First-principles data

1. ZrPdGe (space group Pnma): GGA-PBEsol atomic volume 16.7 Å³/atom
2. chalcopyrite silver aluminum disulfide (space group I-42d, no. 122): r²SCAN atomic volume 21.2 Å³/atom [expt.: volume 20.80 Å³/atom (diffraction)]
3. A15 V3Ge (space group Pm-3n, no. 223): DFT-LDA atomic volume 12.6 Å³/atom [expt.: volume 13.55 Å³/atom (diffraction)]
4. Ta5C3P2 (space group R-3m): r2SCAN+SOC atomic volume 12.9 Å³/atom
5. PtPd7 (space group Cmmm, no. 65), uniaxial strain ε = +1.5% along [001]: r²SCAN atomic volume 15.0 Å³/atom
6. Sn2SSe3 (space group P3m1): r2SCAN+D3(BJ) atomic volume 24.5 Å³/atom
7. yttrium digermanate (space group P43212, no. 96): r2SCAN+D3(BJ)-ATM atomic volume 13.0 Å³/atom [expt.: volume 13.02 Å³/atom (diffraction)]
8. HfSi6C3Ge4 (space group R3m): GGA-PBEsol atomic volume 16.8 Å³/atom
9. CsY2F7 (space group Cmmm, no. 65): r²SCAN atomic volume 17.7 Å³/atom
10. Mn2ReAl5 (space group Amm2, no. 38): SevenNet-l3i5 (machine-learned potential) atomic volume 14.2 Å³/atom
11. Ta3GeN (space group Cmcm, no. 63): GGA-PBEsol atomic volume 14.1 Å³/atom
12. W2Fe3As (space group P63/mmc): GGA-PBEsol atomic volume 12.3 Å³/atom